Relaxed structures from a DFT study of Zn on Mo's site in MoTe2 (P63/mmc)

They can include metastable forms and reference structures, such as a clean host or a free molecule. Learned potentials proposed many of the starting structures, and made any amorphous part.

A periodic cell (Mo37Te76Zn, charge -1, net moment 3 μB), relaxed in r2SCAN+rVV10:
114
Lattice="-12.3977 -9.2029 0 -14.1688 6.1353 0 -7.0844 0 -14.1809" pbc="T T T"
Te -17.595 -8.302 -12.48
Te -19.538 -4.941 -12.474
Te -10.683 -2.054 -12.484
Te -17.708 -2.011 -12.456
Te -21.27 -1.941 -12.484
Te -12.449 0.99 -12.497
Te -17.648 4.044 -12.474
Te -26.543 -5.122 -12.422
Te -22.996 -5.127 -12.393
Te -15.941 -5.112 -12.439
Te -28.297 -2.058 -12.443
Te -24.775 -2.041 -12.44
Te -14.181 -2.049 -12.412
Te -26.571 1.014 -12.432
Te -19.478 1.044 -12.422
Te -15.933 1.02 -12.446
Te -23.042 1.062 -12.43
Te -21.253 4.12 -12.405
Te -8.837 1.046 -12.232
Zn -18.676 -6.687 -10.655
Mo -15.843 -7.154 -10.64
Mo -28.329 -4.111 -10.636
Mo -24.784 -4.073 -10.635
Mo -14.174 -4.11 -10.635
Mo -17.658 -3.998 -10.639
Mo -21.292 -3.885 -10.637
Mo -8.977 -1.146 -10.626
Mo -26.534 -1.036 -10.636
Mo -23.024 -0.981 -10.635
Mo -19.488 -1.012 -10.636
Mo -15.961 -0.998 -10.635
Mo -12.395 -1.004 -10.631
Mo -17.677 2.044 -10.636
Mo -14.161 2.012 -10.634
Mo -10.814 1.98 -10.627
Mo -24.825 2.071 -10.634
Mo -21.261 2.06 -10.633
Mo -19.361 4.997 -10.634
Te -8.868 1.029 -8.991
Te -22.997 -5.12 -8.876
Te -14.184 -2.053 -8.855
Te -21.249 4.117 -8.857
Te -17.612 -8.295 -8.809
Te -15.944 -5.115 -8.836
Te -12.402 -5.124 -8.838
Te -19.54 -4.961 -8.815
Te -28.301 -2.055 -8.831
Te -10.689 -2.062 -8.776
Te -24.775 -2.041 -8.83
Te -17.709 -2.016 -8.817
Te -21.268 -1.944 -8.789
Te -19.476 1.041 -8.848
Te -15.936 1.019 -8.826
Te -12.455 0.99 -8.765
Te -23.041 1.061 -8.838
Te -17.647 4.045 -8.796
Te -14.146 4.083 -8.848
Te -19.479 -7.159 -5.352
Te -8.856 -1.02 -5.353
Te -10.622 2.043 -5.352
Te -15.936 -7.155 -5.347
Te -12.396 -7.155 -5.331
Te -24.797 -4.089 -5.339
Te -21.259 -4.085 -5.346
Te -17.707 -4.09 -5.348
Te -14.169 -4.091 -5.338
Te -10.631 -4.093 -5.337
Te -23.031 -1.023 -5.335
Te -19.484 -1.022 -5.34
Te -15.939 -1.022 -5.34
Te -12.401 -1.027 -5.34
Te -5.309 -1.026 -5.345
Te -21.256 2.041 -5.343
Te -17.712 2.044 -5.339
Te -14.172 2.051 -5.338
Te -15.937 5.115 -5.339
Mo -19.48 -5.109 -3.556
Mo -7.086 -2.045 -3.551
Mo -12.397 1.024 -3.551
Mo -8.853 1.021 -3.553
Mo -5.308 1.024 -3.551
Mo -14.171 -8.178 -3.542
Mo -23.026 -5.114 -3.547
Mo -15.941 -5.113 -3.543
Mo -12.399 -5.108 -3.534
Mo -8.857 -5.113 -3.543
Mo -24.794 -2.047 -3.534
Mo -21.257 -2.042 -3.543
Mo -17.711 -2.047 -3.546
Mo -14.171 -2.045 -3.542
Mo -10.624 -2.044 -3.548
Mo -19.483 1.023 -3.544
Mo -15.94 1.023 -3.543
Mo -17.708 4.091 -3.543
Mo -14.169 4.093 -3.539
Te -21.251 -4.094 -1.753
Te -12.395 -1.02 -1.752
Te -8.852 -1.022 -1.754
Te -5.316 -1.022 -1.755
Te -10.624 2.04 -1.756
Te -7.082 2.048 -1.76
Te -15.939 -7.159 -1.743
Te -12.4 -7.158 -1.739
Te -24.792 -4.096 -1.742
Te -17.714 -4.093 -1.749
Te -14.174 -4.088 -1.741
Te -10.624 -4.086 -1.742
Te -7.085 -4.089 -1.749
Te -23.023 -1.021 -1.738
Te -19.481 -1.024 -1.749
Te -15.944 -1.022 -1.747
Te -17.711 2.045 -1.748
Te -14.166 2.044 -1.747
Te -15.941 5.119 -1.74

A periodic cell (Mo37Te76Zn, charge -1, net moment 3 μB), relaxed in r2SCAN+rVV10:
114
Lattice="-12.3977 -9.2029 0 -14.1688 6.1353 0 -7.0844 0 -14.1809" pbc="T T T"
Te -28.25 -2.1 -12.473
Te -10.676 -2.079 -12.476
Te -21.257 -1.978 -12.475
Te -17.71 -2.005 -12.484
Te -12.437 0.975 -12.488
Te -17.646 4.029 -12.476
Te -17.577 -8.289 -12.428
Te -15.98 -5.162 -12.395
Te -26.538 -5.15 -12.42
Te -23.011 -5.121 -12.425
Te -19.515 -5.002 -12.426
Te -24.758 -2.055 -12.434
Te -14.181 -2.078 -12.415
Te -26.572 0.993 -12.434
Te -23.033 1.045 -12.435
Te -19.481 1.029 -12.421
Te -15.928 0.996 -12.441
Te -21.245 4.101 -12.423
Te -8.886 1.004 -12.309
Mo -15.771 -7.259 -10.635
Zn -19.255 -7.047 -10.637
Mo -28.317 -4.122 -10.637
Mo -24.774 -4.096 -10.639
Mo -14.172 -4.13 -10.635
Mo -21.323 -3.937 -10.64
Mo -17.703 -3.949 -10.637
Mo -8.945 -1.155 -10.636
Mo -26.531 -1.059 -10.637
Mo -23.003 -0.987 -10.636
Mo -19.469 -1.029 -10.637
Mo -15.961 -1.035 -10.636
Mo -12.392 -1.032 -10.635
Mo -24.817 2.046 -10.635
Mo -17.676 2.027 -10.637
Mo -14.157 1.983 -10.637
Mo -10.797 2.021 -10.639
Mo -21.261 2.056 -10.635
Mo -19.367 4.963 -10.634
Te -8.88 1.011 -8.971
Te -15.981 -5.163 -8.877
Te -23.01 -5.12 -8.853
Te -14.182 -2.077 -8.854
Te -19.479 1.025 -8.852
Te -14.138 4.054 -8.854
Te -17.575 -8.289 -8.843
Te -12.402 -5.146 -8.838
Te -19.515 -5.003 -8.85
Te -28.247 -2.101 -8.8
Te -24.758 -2.057 -8.84
Te -10.675 -2.078 -8.793
Te -21.256 -1.982 -8.801
Te -17.709 -2.006 -8.789
Te -23.031 1.044 -8.835
Te -15.929 0.997 -8.833
Te -12.434 0.976 -8.785
Te -17.643 4.027 -8.797
Te -21.245 4.103 -8.847
Te -19.478 -7.157 -5.354
Te -17.708 -4.088 -5.351
Te -8.857 -1.02 -5.351
Te -10.623 2.046 -5.352
Te -15.935 -7.157 -5.347
Te -12.395 -7.156 -5.331
Te -24.798 -4.087 -5.34
Te -21.258 -4.084 -5.347
Te -14.171 -4.091 -5.341
Te -10.631 -4.093 -5.337
Te -23.029 -1.023 -5.336
Te -19.485 -1.02 -5.34
Te -15.938 -1.02 -5.34
Te -12.4 -1.027 -5.341
Te -5.31 -1.026 -5.347
Te -21.257 2.042 -5.342
Te -17.713 2.045 -5.339
Te -14.171 2.052 -5.339
Te -15.937 5.112 -5.336
Mo -19.48 -5.108 -3.557
Mo -7.086 -2.045 -3.55
Mo -12.397 1.024 -3.552
Mo -8.853 1.023 -3.554
Mo -5.309 1.023 -3.552
Mo -14.169 -8.179 -3.542
Mo -23.026 -5.112 -3.547
Mo -15.942 -5.112 -3.545
Mo -12.4 -5.108 -3.536
Mo -8.858 -5.113 -3.542
Mo -24.792 -2.047 -3.534
Mo -21.255 -2.042 -3.542
Mo -17.711 -2.045 -3.547
Mo -14.171 -2.046 -3.544
Mo -10.625 -2.044 -3.547
Mo -19.484 1.024 -3.543
Mo -15.94 1.025 -3.544
Mo -17.711 4.09 -3.542
Mo -14.167 4.093 -3.539
Te -21.25 -4.095 -1.753
Te -17.714 -4.091 -1.751
Te -12.396 -1.02 -1.752
Te -8.852 -1.02 -1.755
Te -5.317 -1.022 -1.754
Te -10.624 2.042 -1.756
Te -7.083 2.049 -1.76
Te -15.94 -7.158 -1.746
Te -12.398 -7.157 -1.739
Te -24.791 -4.094 -1.739
Te -14.174 -4.089 -1.742
Te -10.626 -4.087 -1.741
Te -7.087 -4.089 -1.747
Te -23.022 -1.022 -1.737
Te -19.48 -1.022 -1.749
Te -15.942 -1.021 -1.749
Te -17.712 2.045 -1.747
Te -14.165 2.044 -1.747
Te -15.941 5.117 -1.741

A periodic cell (Mo17Te36Zn, charge -3, net moment 1 μB), relaxed in r2SCAN+rVV10:
54
Lattice="10.6266 0 0 5.3133 9.2029 0 0 0 14.1809" pbc="T T T"
Te 1.847 0.899 1.68
Te 5.334 1.001 1.686
Te 10.562 4.234 1.679
Te 8.883 7.185 1.671
Te 12.394 7.199 1.7
Te 3.506 4.069 1.805
Te 7.095 4.068 1.781
Te 5.3 7.161 1.772
Te 8.929 1.063 1.887
Mo 3.635 1.937 3.538
Zn 11.416 2.51 3.512
Mo 5.322 5.116 3.544
Mo 12.349 5.241 3.534
Mo 8.815 5.271 3.541
Mo 7.176 8.057 3.54
Mo 10.626 8.193 3.545
Mo 6.972 1.988 3.557
Mo 14.094 8.105 3.563
Te 8.858 1.019 5.313
Te 3.5 4.066 5.273
Te 7.094 4.075 5.311
Te 5.309 7.154 5.326
Te 1.818 0.911 5.369
Te 5.313 0.997 5.41
Te 10.557 4.197 5.378
Te 8.88 7.181 5.411
Te 12.377 7.173 5.395
Te 3.538 2.044 8.829
Te 7.088 2.038 8.823
Te 10.626 2.046 8.847
Te 5.309 5.11 8.847
Te 8.852 5.111 8.831
Te 12.394 5.11 8.828
Te 7.079 8.177 8.831
Te 14.167 8.19 8.817
Te 10.621 8.182 8.854
Mo 1.788 1.013 10.634
Mo 5.315 1.042 10.637
Mo 8.843 1.016 10.632
Mo 3.531 4.083 10.634
Mo 7.097 4.079 10.634
Mo 10.625 4.113 10.637
Mo 5.309 7.175 10.635
Mo 8.841 7.151 10.635
Mo 12.415 7.155 10.631
Te 3.537 2.043 12.443
Te 7.092 2.037 12.449
Te 10.625 2.045 12.423
Te 5.311 5.108 12.423
Te 8.848 5.11 12.438
Te 12.399 5.112 12.438
Te 7.08 8.178 12.438
Te 10.626 8.176 12.415
Te 14.166 8.188 12.444

A periodic cell (Mo37Te76Zn, charge -2, net moment 2 μB), relaxed in r2SCAN+rVV10:
114
Lattice="-12.3977 -9.2029 0 -14.1688 6.1353 0 -7.0844 0 -14.1809" pbc="T T T"
Te -17.601 -8.301 -12.465
Te -19.536 -4.949 -12.468
Te -28.284 -2.066 -12.453
Te -10.67 -2.051 -12.475
Te -17.704 -1.995 -12.465
Te -21.262 -1.942 -12.473
Te -12.419 0.998 -12.486
Te -17.635 4.048 -12.478
Te -26.531 -5.123 -12.418
Te -23 -5.113 -12.41
Te -15.96 -5.122 -12.41
Te -14.176 -2.051 -12.417
Te -24.769 -2.035 -12.438
Te -26.577 1.014 -12.432
Te -15.92 1.023 -12.444
Te -23.04 1.065 -12.426
Te -19.469 1.055 -12.421
Te -21.25 4.115 -12.412
Te -8.808 1.055 -12.25
Mo -15.816 -7.201 -10.636
Zn -18.615 -6.649 -10.64
Mo -28.317 -4.102 -10.636
Mo -24.773 -4.069 -10.637
Mo -14.168 -4.102 -10.635
Mo -17.692 -3.957 -10.636
Mo -21.31 -3.898 -10.637
Mo -8.952 -1.118 -10.634
Mo -26.536 -1.039 -10.635
Mo -23.017 -0.977 -10.636
Mo -19.467 -1.001 -10.637
Mo -15.952 -1 -10.637
Mo -12.392 -1.006 -10.635
Mo -14.148 2.011 -10.637
Mo -10.764 2.009 -10.634
Mo -24.834 2.07 -10.635
Mo -21.255 2.064 -10.635
Mo -17.663 2.051 -10.637
Mo -19.354 4.968 -10.636
Te -8.818 1.051 -9.008
Te -23.001 -5.11 -8.864
Te -15.96 -5.122 -8.861
Te -14.177 -2.051 -8.854
Te -19.467 1.054 -8.852
Te -21.249 4.114 -8.858
Te -14.134 4.08 -8.854
Te -17.606 -8.301 -8.811
Te -12.408 -5.122 -8.837
Te -19.536 -4.952 -8.806
Te -28.284 -2.065 -8.818
Te -10.672 -2.052 -8.794
Te -24.767 -2.036 -8.834
Te -17.704 -1.995 -8.808
Te -21.26 -1.944 -8.801
Te -15.92 1.022 -8.831
Te -12.421 0.999 -8.785
Te -23.039 1.063 -8.845
Te -17.635 4.049 -8.794
Te -19.48 -7.159 -5.353
Te -15.938 -7.156 -5.351
Te -17.707 -4.09 -5.351
Te -8.855 -1.019 -5.353
Te -10.62 2.043 -5.353
Te -12.395 -7.156 -5.335
Te -24.798 -4.089 -5.343
Te -21.259 -4.085 -5.347
Te -14.171 -4.092 -5.341
Te -10.63 -4.092 -5.34
Te -23.029 -1.022 -5.339
Te -19.483 -1.02 -5.342
Te -15.938 -1.022 -5.34
Te -12.4 -1.027 -5.342
Te -5.311 -1.026 -5.346
Te -21.256 2.042 -5.345
Te -17.712 2.046 -5.34
Te -14.17 2.05 -5.342
Te -15.937 5.113 -5.34
Mo -19.481 -5.109 -3.556
Mo -12.397 1.024 -3.552
Mo -8.853 1.021 -3.551
Mo -5.309 1.023 -3.55
Mo -14.171 -8.179 -3.545
Mo -23.027 -5.114 -3.547
Mo -15.942 -5.115 -3.543
Mo -12.4 -5.109 -3.537
Mo -8.858 -5.113 -3.544
Mo -24.794 -2.047 -3.536
Mo -21.256 -2.042 -3.543
Mo -17.712 -2.047 -3.547
Mo -14.171 -2.047 -3.543
Mo -10.625 -2.045 -3.548
Mo -7.087 -2.047 -3.55
Mo -19.484 1.024 -3.544
Mo -15.94 1.023 -3.543
Mo -17.71 4.092 -3.542
Mo -14.17 4.091 -3.54
Te -21.25 -4.092 -1.752
Te -12.396 -1.02 -1.751
Te -8.852 -1.022 -1.753
Te -5.316 -1.022 -1.752
Te -10.624 2.042 -1.754
Te -7.081 2.049 -1.756
Te -15.937 -7.16 -1.742
Te -12.399 -7.158 -1.739
Te -24.794 -4.094 -1.741
Te -17.713 -4.092 -1.747
Te -14.173 -4.091 -1.741
Te -10.626 -4.088 -1.741
Te -7.087 -4.09 -1.746
Te -23.024 -1.021 -1.737
Te -19.48 -1.021 -1.749
Te -15.942 -1.021 -1.747
Te -17.711 2.046 -1.747
Te -14.165 2.044 -1.745
Te -15.94 5.12 -1.739

A periodic cell (Mo37Te76Zn), relaxed in r2SCAN+rVV10:
114
Lattice="-12.3977 -9.2029 0 -14.1688 6.1353 0 -7.0844 0 -14.1809" pbc="T T T"
Te -17.586 -8.327 -12.451
Te -23.019 -5.107 -12.45
Te -19.554 -4.939 -12.457
Te -28.289 -2.058 -12.452
Te -10.689 -2.069 -12.515
Te -17.7 -2.002 -12.464
Te -21.273 -1.946 -12.472
Te -15.932 1.025 -12.456
Te -12.451 0.993 -12.512
Te -17.647 4.05 -12.476
Te -26.544 -5.127 -12.411
Te -15.937 -5.11 -12.438
Te -24.777 -2.04 -12.44
Te -14.172 -2.045 -12.395
Te -26.572 1.013 -12.427
Te -19.479 1.049 -12.407
Te -23.043 1.064 -12.418
Te -21.243 4.102 -12.439
Te -8.778 1.048 -12.03
Mo -21.345 -3.919 -10.652
Mo -15.812 -7.162 -10.634
Zn -18.519 -6.599 -10.641
Mo -28.339 -4.103 -10.634
Mo -24.76 -4.08 -10.641
Mo -14.176 -4.119 -10.633
Mo -17.656 -3.978 -10.639
Mo -8.972 -1.277 -10.629
Mo -26.532 -1.042 -10.632
Mo -23.023 -0.985 -10.635
Mo -19.48 -1.03 -10.638
Mo -15.962 -0.984 -10.635
Mo -12.351 -0.992 -10.632
Mo -14.158 1.992 -10.636
Mo -24.829 2.098 -10.629
Mo -21.268 2.096 -10.628
Mo -17.661 2.055 -10.635
Mo -10.884 2.067 -10.636
Mo -19.375 4.933 -10.618
Te -8.792 1.062 -9.234
Te -14.174 -2.044 -8.87
Te -19.476 1.041 -8.864
Te -14.141 4.08 -8.862
Te -17.593 -8.332 -8.828
Te -23.014 -5.1 -8.838
Te -15.942 -5.109 -8.833
Te -12.403 -5.124 -8.835
Te -19.547 -4.946 -8.819
Te -28.291 -2.058 -8.816
Te -24.774 -2.047 -8.83
Te -21.265 -1.966 -8.808
Te -17.703 -2.007 -8.811
Te -15.932 1.023 -8.816
Te -12.45 0.998 -8.758
Te -23.043 1.059 -8.842
Te -17.634 4.033 -8.787
Te -21.245 4.1 -8.81
Te -10.692 -2.068 -8.744
Te -19.482 -7.161 -5.35
Te -15.937 -7.154 -5.345
Te -12.393 -7.154 -5.33
Te -24.801 -4.087 -5.334
Te -21.259 -4.083 -5.344
Te -17.705 -4.089 -5.347
Te -14.168 -4.091 -5.334
Te -10.631 -4.098 -5.332
Te -23.032 -1.024 -5.332
Te -19.486 -1.021 -5.34
Te -15.94 -1.022 -5.341
Te -12.4 -1.027 -5.338
Te -8.857 -1.014 -5.347
Te -5.308 -1.029 -5.339
Te -21.258 2.038 -5.341
Te -17.713 2.044 -5.337
Te -10.616 2.04 -5.348
Te -14.173 2.053 -5.337
Te -15.938 5.112 -5.336
Mo -19.48 -5.11 -3.556
Mo -7.089 -2.046 -3.55
Mo -12.395 1.025 -3.551
Mo -14.169 -8.177 -3.546
Mo -23.024 -5.116 -3.548
Mo -15.942 -5.113 -3.539
Mo -12.4 -5.111 -3.529
Mo -8.857 -5.114 -3.538
Mo -24.796 -2.045 -3.529
Mo -21.257 -2.042 -3.541
Mo -17.711 -2.045 -3.546
Mo -14.172 -2.044 -3.541
Mo -10.624 -2.044 -3.547
Mo -19.483 1.024 -3.543
Mo -15.94 1.022 -3.543
Mo -8.851 1.023 -3.543
Mo -5.309 1.025 -3.55
Mo -17.708 4.09 -3.538
Mo -14.171 4.092 -3.535
Te -21.25 -4.094 -1.752
Te -12.395 -1.02 -1.752
Te -8.853 -1.023 -1.75
Te -5.318 -1.023 -1.755
Te -10.626 2.042 -1.752
Te -7.08 2.052 -1.755
Te -15.936 -7.162 -1.745
Te -12.404 -7.16 -1.734
Te -24.79 -4.099 -1.744
Te -17.717 -4.09 -1.749
Te -14.176 -4.085 -1.74
Te -10.624 -4.086 -1.739
Te -7.085 -4.088 -1.746
Te -23.023 -1.022 -1.734
Te -19.482 -1.023 -1.748
Te -15.944 -1.022 -1.746
Te -17.711 2.041 -1.747
Te -14.165 2.041 -1.746
Te -15.941 5.125 -1.74

A periodic cell (Mo37Te76Zn, charge +2, net moment 2 μB), relaxed in r2SCAN+rVV10:
114
Lattice="-12.3977 -9.2029 0 -14.1688 6.1353 0 -7.0844 0 -14.1809" pbc="T T T"
Te -28.236 -2.055 -12.484
Te -10.662 -2.068 -12.517
Te -21.219 -1.969 -12.481
Te -17.675 -1.979 -12.493
Te -12.421 1.012 -12.497
Te -17.619 4.074 -12.507
Te -17.557 -8.236 -12.372
Te -26.52 -5.103 -12.412
Te -22.987 -5.098 -12.431
Te -15.9 -5.097 -12.433
Te -19.444 -5.008 -12.372
Te -24.739 -2.023 -12.441
Te -14.145 -2.025 -12.412
Te -26.525 1.033 -12.433
Te -15.917 1.043 -12.438
Te -22.997 1.056 -12.442
Te -19.455 1.054 -12.406
Te -21.225 4.138 -12.428
Te -8.927 0.971 -12.319
Mo -15.716 -7.151 -10.637
Zn -19.362 -7.113 -10.634
Mo -28.329 -4.076 -10.636
Mo -24.742 -4.057 -10.635
Mo -14.126 -4.087 -10.637
Mo -21.289 -3.927 -10.634
Mo -17.599 -3.925 -10.635
Mo -8.972 -1.198 -10.633
Mo -26.508 -1.024 -10.636
Mo -22.974 -0.98 -10.634
Mo -19.433 -1.027 -10.634
Mo -15.947 -0.994 -10.636
Mo -12.333 -0.992 -10.634
Mo -14.129 2.024 -10.635
Mo -24.755 2.095 -10.636
Mo -21.252 2.089 -10.633
Mo -17.664 2.105 -10.635
Mo -10.796 2.057 -10.633
Mo -19.329 4.961 -10.633
Te -17.56 -8.235 -8.903
Te -19.445 -5.005 -8.894
Te -14.146 -2.026 -8.86
Te -8.93 0.972 -8.949
Te -19.453 1.055 -8.861
Te -14.124 4.101 -8.858
Te -22.986 -5.097 -8.836
Te -15.899 -5.099 -8.84
Te -12.356 -5.104 -8.84
Te -28.235 -2.054 -8.79
Te -10.663 -2.07 -8.752
Te -24.74 -2.024 -8.83
Te -21.219 -1.969 -8.787
Te -17.673 -1.98 -8.775
Te -15.916 1.042 -8.833
Te -12.422 1.011 -8.771
Te -22.998 1.056 -8.827
Te -21.226 4.138 -8.839
Te -17.615 4.074 -8.762
Te -19.482 -7.159 -5.35
Te -15.937 -7.156 -5.342
Te -12.396 -7.157 -5.333
Te -24.797 -4.088 -5.336
Te -21.253 -4.087 -5.344
Te -17.707 -4.09 -5.345
Te -14.168 -4.089 -5.337
Te -10.628 -4.095 -5.333
Te -23.028 -1.021 -5.335
Te -19.483 -1.019 -5.338
Te -15.937 -1.02 -5.338
Te -12.399 -1.024 -5.334
Te -8.859 -1.02 -5.347
Te -5.31 -1.023 -5.341
Te -21.257 2.044 -5.343
Te -17.711 2.044 -5.339
Te -10.624 2.045 -5.347
Te -14.17 2.051 -5.337
Te -15.936 5.112 -5.334
Mo -19.479 -5.113 -3.552
Mo -7.089 -2.046 -3.55
Mo -14.169 -8.178 -3.541
Mo -23.023 -5.114 -3.547
Mo -15.94 -5.111 -3.543
Mo -12.399 -5.113 -3.537
Mo -8.854 -5.112 -3.54
Mo -24.795 -2.044 -3.536
Mo -21.255 -2.043 -3.544
Mo -17.71 -2.045 -3.546
Mo -14.171 -2.044 -3.54
Mo -10.623 -2.044 -3.544
Mo -19.483 1.029 -3.544
Mo -15.939 1.025 -3.542
Mo -12.397 1.028 -3.547
Mo -8.855 1.024 -3.55
Mo -5.312 1.027 -3.549
Mo -17.708 4.089 -3.543
Mo -14.168 4.091 -3.538
Te -21.248 -4.093 -1.756
Te -17.713 -4.091 -1.75
Te -19.481 -1.02 -1.752
Te -12.396 -1.019 -1.751
Te -8.852 -1.02 -1.752
Te -5.316 -1.022 -1.758
Te -10.625 2.043 -1.752
Te -7.084 2.048 -1.755
Te -15.94 -7.156 -1.747
Te -12.4 -7.159 -1.74
Te -24.79 -4.092 -1.743
Te -14.17 -4.091 -1.742
Te -10.626 -4.09 -1.744
Te -7.085 -4.086 -1.747
Te -23.023 -1.023 -1.741
Te -15.943 -1.021 -1.747
Te -17.711 2.044 -1.749
Te -14.166 2.046 -1.743
Te -15.942 5.118 -1.743

A periodic cell (Mo37Te76Zn, charge +1, net moment 1 μB), relaxed in r2SCAN+rVV10 with forces of up to 0.16 eV/Å left:
114
Lattice="-12.3977 -9.2029 0 -14.1688 6.1353 0 -7.0844 0 -14.1809" pbc="T T T"
Te -17.593 -8.326 -12.454
Te -19.553 -4.911 -12.462
Te -28.283 -2.067 -12.465
Te -10.681 -2.059 -12.506
Te -17.7 -1.974 -12.473
Te -21.278 -1.938 -12.474
Te -12.438 1.005 -12.516
Te -17.652 4.043 -12.478
Te -26.556 -5.12 -12.418
Te -23.033 -5.079 -12.433
Te -15.973 -5.122 -12.41
Te -24.789 -2.024 -12.439
Te -14.166 -2.041 -12.403
Te -26.587 1.018 -12.437
Te -19.482 1.042 -12.418
Te -15.926 1.029 -12.444
Te -23.06 1.057 -12.432
Te -21.249 4.076 -12.441
Te -8.765 1.079 -12.048
Mo -15.814 -7.216 -10.634
Zn -18.631 -6.647 -10.638
Mo -28.342 -4.096 -10.633
Mo -24.795 -4.059 -10.634
Mo -14.182 -4.109 -10.633
Mo -21.338 -3.9 -10.635
Mo -17.707 -3.936 -10.634
Mo -8.954 -1.244 -10.63
Mo -26.557 -1.024 -10.633
Mo -23.034 -0.976 -10.633
Mo -19.479 -1.014 -10.634
Mo -15.951 -0.993 -10.633
Mo -12.351 -0.979 -10.632
Mo -14.144 2.012 -10.634
Mo -24.841 2.084 -10.633
Mo -21.275 2.059 -10.633
Mo -17.676 2.052 -10.634
Mo -10.873 2.074 -10.632
Mo -19.392 4.945 -10.632
Te -8.768 1.08 -9.213
Te -15.973 -5.122 -8.857
Te -14.167 -2.041 -8.862
Te -19.481 1.042 -8.851
Te -17.595 -8.328 -8.816
Te -23.034 -5.077 -8.835
Te -12.418 -5.117 -8.828
Te -19.552 -4.914 -8.809
Te -28.283 -2.066 -8.801
Te -10.683 -2.06 -8.758
Te -24.789 -2.024 -8.828
Te -17.7 -1.975 -8.794
Te -21.277 -1.941 -8.793
Te -15.927 1.029 -8.825
Te -12.438 1.007 -8.75
Te -23.059 1.057 -8.835
Te -17.651 4.041 -8.788
Te -21.245 4.075 -8.824
Te -14.157 4.084 -8.849
Te -19.48 -7.161 -5.35
Te -10.612 2.041 -5.35
Te -15.934 -7.156 -5.346
Te -12.393 -7.155 -5.33
Te -24.801 -4.087 -5.334
Te -21.259 -4.083 -5.345
Te -17.705 -4.087 -5.349
Te -14.171 -4.091 -5.338
Te -10.631 -4.095 -5.333
Te -23.032 -1.023 -5.331
Te -19.485 -1.019 -5.339
Te -15.94 -1.021 -5.341
Te -12.399 -1.026 -5.34
Te -8.853 -1.014 -5.347
Te -5.308 -1.03 -5.337
Te -21.258 2.038 -5.339
Te -17.713 2.045 -5.335
Te -14.172 2.052 -5.337
Te -15.937 5.111 -5.335
Mo -23.024 -5.116 -3.55
Mo -19.48 -5.11 -3.559
Mo -12.394 1.025 -3.553
Mo -14.167 -8.178 -3.546
Mo -15.942 -5.113 -3.543
Mo -12.401 -5.109 -3.532
Mo -8.858 -5.114 -3.538
Mo -24.795 -2.045 -3.529
Mo -21.257 -2.042 -3.542
Mo -17.711 -2.044 -3.547
Mo -14.172 -2.044 -3.545
Mo -10.622 -2.042 -3.549
Mo -7.088 -2.047 -3.548
Mo -19.484 1.024 -3.541
Mo -15.939 1.022 -3.544
Mo -8.849 1.023 -3.545
Mo -5.308 1.024 -3.549
Mo -17.707 4.09 -3.536
Mo -14.17 4.091 -3.535
Te -21.25 -4.094 -1.756
Te -17.716 -4.091 -1.752
Te -12.396 -1.02 -1.755
Te -8.852 -1.022 -1.751
Te -5.316 -1.022 -1.754
Te -10.624 2.042 -1.755
Te -7.078 2.052 -1.758
Te -15.933 -7.16 -1.747
Te -12.403 -7.158 -1.738
Te -24.789 -4.099 -1.745
Te -14.177 -4.085 -1.744
Te -10.626 -4.083 -1.741
Te -7.088 -4.09 -1.745
Te -23.021 -1.022 -1.735
Te -19.481 -1.023 -1.749
Te -15.943 -1.023 -1.749
Te -17.71 2.041 -1.746
Te -14.164 2.039 -1.748
Te -15.938 5.125 -1.739
